ZrGeO4 (space group C2/c), Si substituting for Ge, 1 in 4 by DFT-HSE06 => calculated largest Eg near the Fermi energy 5.792 eV, calculated energy of the lowest unoccupied state relative to the highest occupied state 5.792 eV
Mg5NiO6 (space group C2/m, No. 12), neutral oxygen vacancy (V_{O}) (site 2 of 2), 36-atom simulation cell by TM => calculated largest Eg near the Fermi energy 1.496 eV, calculated energy of the lowest unoccupied state relative to the highest occupied state 0.524 eV
Cd6S5Te (space group Cm, No. 8), neutral sulfur vacancy (V_{S}) (site 5 of 5), 36-atom simulation cell by DFT-HSE06 => calculated largest Eg near the Fermi energy 1.730 eV, calculated energy of the lowest unoccupied state relative to the highest occupied state 1.730 eV
HP-clinoenstatite magnesium metasilicate, substitutional arsenic on the silicon site (As_{Si}), 1/8 substitution by DFT-r2SCAN => calculated largest Eg near the Fermi energy 2.589 eV, calculated energy of the lowest unoccupied state relative to the highest occupied state 1.225 eV [measured: undoped MgSiO3 (enstatite, Pbca): band gap 8.8 eV (300 K, normal-incidence specular reflectance)]
rocksalt gallium mononitride, substitutional iridium on the gallium site (Ir_{Ga}), 1/27 substitution by r2SCAN+rVV10 => calculated largest Eg near the Fermi energy 0.689 eV, calculated energy of the lowest unoccupied state relative to the highest occupied state 0.689 eV [measured: undoped GaN (wurtzite, P63mc): band gap 3.39 eV (298 K)]
layered lithium niobite, substitutional rhenium on the niobium site (Re_{Nb}), 1/8 substitution by RS-DDH => calculated largest Eg near the Fermi energy 0.920 eV, calculated energy of the lowest unoccupied state relative to the highest occupied state 0.825 eV, total spin magnetic moment of the cell 2 Bohr magnetons, largest local magnetic moment (spin contribution) 0.663 Bohr magnetons
Ba2AuO2Br (space group R-3m), neutral Br vacancy, 24-atom cell by DFT-HSE06 => calculated largest Eg near the Fermi energy 2.459 eV, calculated energy of the lowest unoccupied state relative to the highest occupied state 0.616 eV, total spin magnetic moment of the cell 1 Bohr magnetons, largest local magnetic moment (spin contribution) 0.012 Bohr magnetons
wattersite (CrHg5O6) by DFT-HSE06 => calculated largest Eg near the Fermi energy 1.917 eV, calculated energy of the lowest unoccupied state relative to the highest occupied state 1.917 eV
zincblende zinc monosulfide (space group F-43m, No. 216), substitutional nickel on the zinc site (Ni_{Zn}), 1/16 substitution by DFT (LDA) => calculated largest Eg near the Fermi energy 1.446 eV, calculated energy of the lowest unoccupied state relative to the highest occupied state 0.000 eV [measured: undoped ZnS (sphalerite, F-43m): band gap 3.6 eV (at Γ)]
K3WO3F3 (space group R3, No. 146), substitutional nitrogen on the oxygen site (N_{O}), 1/9 substitution by RS-DDH (remark: doubtful) => calculated largest Eg near the Fermi energy 4.452 eV [measured: undoped K3WO3F3 (phase not stated): band gap 4.3 eV (single crystal, inter-band transition energy)]
HfZrS2Te2, nanosheet by LAK => calculated largest Eg near the Fermi energy 0.311 eV, calculated energy of the lowest unoccupied state relative to the highest occupied state 0.311 eV
ZrGe2N4 (space group R3m, No. 160), substitutional indium on the germanium site (In_{Ge}) (3-fold site), 1/8 substitution by DFT-HSE06 => calculated largest Eg near the Fermi energy 2.264 eV, calculated energy of the lowest unoccupied state relative to the highest occupied state 0.000 eV, total spin magnetic moment of the cell 1 Bohr magnetons, largest local magnetic moment (spin contribution) 0.156 Bohr magnetons
HBiSe2O6 (space group Cmc21, No. 36) by HSE06+D3(BJ) => calculated largest Eg near the Fermi energy 4.858 eV, calculated energy of the lowest unoccupied state relative to the highest occupied state 4.858 eV
RbCrS2O8 (space group P-3), P substituting for O (4-fold site), 1 in 24 by WC => calculated largest Eg near the Fermi energy 1.166 eV, calculated energy of the lowest unoccupied state relative to the highest occupied state 0.000 eV
Ga4AlPSb4 (space group Imm2, No. 44), neutral gallium vacancy (V_{Ga}) (site 1 of 4), 30-atom simulation cell by DFT-HSE06 => calculated largest Eg near the Fermi energy 0.553 eV, calculated energy of the lowest unoccupied state relative to the highest occupied state 0.000 eV
Mg6Cd9Bi2Se13 (space group Cm, No. 8), two widely spaced dopants by DFT-HSE06 => calculated largest Eg near the Fermi energy 0.772 eV, calculated energy of the lowest unoccupied state relative to the highest occupied state 0.772 eV
InGaPAs (space group P2, No. 3) by DFT-HSE06 => calculated largest Eg near the Fermi energy 1.170 eV, calculated energy of the lowest unoccupied state relative to the highest occupied state 1.170 eV
1T-platinum disulphide (space group P-3m1, No. 164), substitutional iron on the platinum site (Fe_{Pt}), 1/9 substitution by DFT-HSE06 (remark: doubtful: the moment doesn't fit the electron count, so bands are partly filled on this k-mesh) => calculated largest Eg near the Fermi energy 0.801 eV, calculated energy of the lowest unoccupied state relative to the highest occupied state 0.000 eV, total spin magnetic moment of the cell 1 Bohr magnetons, largest local magnetic moment (spin contribution) 1.187 Bohr magnetons [measured: undoped PtS2 (P-3m1): band gap 0.95 eV]
cubic monocalcium silicate perovskite, substitutional selenium on the oxygen site (Se_{O}), 1/24 substitution by TPSSh => calculated largest Eg near the Fermi energy 3.552 eV, calculated energy of the lowest unoccupied state relative to the highest occupied state 3.552 eV
disilicon dinitride oxide (space group Cmc21, No. 36) by evGW0@r2SCAN => calculated largest Eg near the Fermi energy 7.539 eV, calculated energy of the lowest unoccupied state relative to the highest occupied state 7.539 eV
chalcopyrite silver selenogallate, substitutional germanium on the selenium site (Ge_{Se}), dopant: Ge, 6.25% by DFT-HSE06 => calculated largest Eg near the Fermi energy 0.939 eV, calculated energy of the lowest unoccupied state relative to the highest occupied state 0.939 eV [measured: undoped AgGaSe2 (I-42d): band gap 1.83 eV]
chalcopyrite magnesium germanium diphosphide, substitutional silver on the magnesium site (Ag_{Mg}), dopant: Ag, 25% by DFT-PBEsol => calculated largest Eg near the Fermi energy 0.940 eV, calculated energy of the lowest unoccupied state relative to the highest occupied state 0.000 eV [measured: undoped MgGeP2 (sphalerite, F-43m): band gap 2.0 eV]
ZrSnPt2S8 (space group P3m1, No. 156) by revTPSS => calculated largest Eg near the Fermi energy 0.226 eV, calculated energy of the lowest unoccupied state relative to the highest occupied state 0.226 eV
Li2O (space group Fm-3m) by WC => calculated largest Eg near the Fermi energy 4.912 eV, calculated energy of the lowest unoccupied state relative to the highest occupied state 4.912 eV [measured: band gap 8.0 eV]